trigonal ordered GdBr0.5Cl1.5 (P3m1) / r²SCAN / density: 4.88 g/cm3 / energy above the convex hull of competing phases: 3 meV atom⁻¹ / E_coh per atom: 4.47 eV/atom
tetragonal Re2CoIr7 (P4/nmm) / r²SCAN / highest magnetic moment on any atom: 2.08 μB / magnetization: 0.00 T / abs(P(EF)): 0.0 % / energy of the lowest non-ferromagnetic order relative to the ferromagnetic state: -4 meV per magnetic atom
rhombohedral calcium hexafluorosilicate (R-3) / PBE0 / total magnetic moment per atom: 0.00 Bohr magnetons per atom
SrPd2Pb2 (I4/mmm) / r²SCAN / total magnetic moment per atom: 0.00 Bohr magnetons per atom
TiVAs (I4/mmm) / r²SCAN / total magnetic moment per atom: 0.00 Bohr magnetons per atom
triclinic Be3H4Cl2 (P1) / HSE / average volume per atom: 14.0 Å^3/atom
rhombohedral Pa2O4S (R-3m) / r²SCAN / formation energy per atom: -3.44 eV/atom
monoclinic LiGaSi2N4 (Cc) / HSE / average volume per atom: 9.8 Å^3/atom
monoclinic Ca3CoNi7Cu (Cm) / r²SCAN / total magnetic moment per atom: 0.33 Bohr magnetons per atom
rhombohedral LiTl(CO3)2 (R-3) / r²SCAN / density: 5.31 g/cm3 / energy above the convex hull of competing phases: -56 meV atom⁻¹ / E_coh per atom: 5.07 eV/atom
rhombohedral cesium nonachlorodithallate(III) (R-3c) / r²SCAN+rVV10 / average volume per atom: 30.3 Å^3/atom [expt.: volume 30.91 Å³/atom (diffraction)]
rhombohedral yttrium oxyiodide (R-3m) / HSE06+D3 / calculated minimum direct band gap: 3.32 eV / density: 5.74 g/cm3 / energy above the convex hull of competing phases: 77 meV atom⁻¹